At the r2SCAN+rVV10 level, Li₃Ga₂C₃ (No. 164) shows an atomic volume of 12.5 Å3/atom.
At the r2SCAN+rVV10 level, K₃Nb₄W₁₈Bi₄ (No. 123) shows an atomic volume of 23.5 Å3/atom.
According to r²SCAN, Ag₇ZnGa₇TcTe₄S₁₂ (No. 1) has an atomic volume of 23.6 Å3/atom.
According to r²SCAN, Ti₅CN₄ (No. 87) has an atomic volume of 9.6 Å3/atom.
According to r2SCAN+rVV10, Rb₂O (No. 136) has an atomic volume of 29.4 Å3/atom. As measured, Rb2O (Fm-3m) has a volume of 25.52 Å³/atom (diffraction).
According to HSE06, Mg₇RuMo₁₆O₅₆ (No. 1) has an atomic volume of 16.4 Å3/atom.
According to r²SCAN, Sr3Mg4Be2N6 (C2/m) has an atomic volume of 13.0 Å3/atom.
At the r²SCAN level, PtCu (No. 187) shows an atomic volume of 13.7 Å3/atom.
At the r2SCANh level, Pb₂₆NiS₂₇ (No. 160) shows an atomic volume of 26.1 Å3/atom.
At the r²SCAN level, Na2ZnCoO4 (P2/c) shows an atomic volume of 10.0 Å3/atom.
At the r2SCAN+U level, Sr₂IrVO₆ (No. 87) shows an atomic volume of 11.7 Å3/atom.
At the r2SCAN+rVV10 level, SrIn₂Se₄ (No. 62) shows an atomic volume of 25.5 Å3/atom.
According to r²SCAN, Fe₁₅Al₃₂ (No. 123) has an atomic volume of 12.9 Å3/atom.
At the HSE06+D3 level, Mg₄CdTe₅ (No. 8) shows an atomic volume of 32.3 Å3/atom.
At the r2SCAN+U level, Pb₂Mn₃O₈ (No. 12) shows an atomic volume of 13.3 Å3/atom.
According to r2SCAN+rVV10, Cd₃Te₂Br₂ (No. 137) has an atomic volume of 32.6 Å3/atom.
At the r2SCANh level, Bi₃HfTiTa₁₁O₃₆ (No. 1) shows an atomic volume of 12.9 Å3/atom.
At the r²SCAN level, NaNiAl2 (Cmcm) shows an atomic volume of 19.1 Å3/atom.
According to r²SCAN, Hf₂TiO₆ (No. 12) has an atomic volume of 13.1 Å3/atom.
According to r2SCAN+rVV10, KBa₇Bi₃Se₃ (No. 146) has an atomic volume of 38.6 Å3/atom.
At the r²SCAN level, TiRhAs (Pnma) shows an atomic volume of 14.9 Å3/atom. In experiments on TiRhAs (Pnma), the volume is 14.88 Å³/atom (diffraction).
According to r2SCAN+U, Mg3CoO4 (I-43m) has an atomic volume of 9.4 Å3/atom.
According to r2SCAN+rVV10, AgInSeS (No. 24) has an atomic volume of 25.8 Å3/atom.
At the r²SCAN level, MnNi (No. 74) shows an atomic volume of 12.4 Å3/atom. Measurements on MnNi (P4/mmm) find a volume of 11.89 Å³/atom (diffraction).
At the r2SCANh level, In₁₆RuMo₇O₄₈ (No. 65) shows an atomic volume of 12.2 Å3/atom.
According to r²SCAN, Cs₂MgZn₂Te₄ (No. 72) has an atomic volume of 36.4 Å3/atom.
According to r²SCAN, LaNiAl (No. 189) has an atomic volume of 20.1 Å3/atom.
According to r²SCAN, Gd₂W₃O₁₂ (No. 60) has an atomic volume of 21.8 Å3/atom.
According to r2SCAN+rVV10, kyawthuite (BiSbO₄) has an atomic volume of 12.9 Å3/atom. Experimentally, it has a volume of 12.86 Å³/atom (293 K, diffraction).
At the r2SCAN+rVV10 level, In₁₉P₁₅Te₆ (No. 157) shows an atomic volume of 27.8 Å3/atom.
According to r²SCAN, K₄Zn₃H₂F₈ (No. 139) has an atomic volume of 14.2 Å3/atom.
At the r²SCAN level, Hf3InB5 (P-6m2) shows an atomic volume of 12.0 Å3/atom.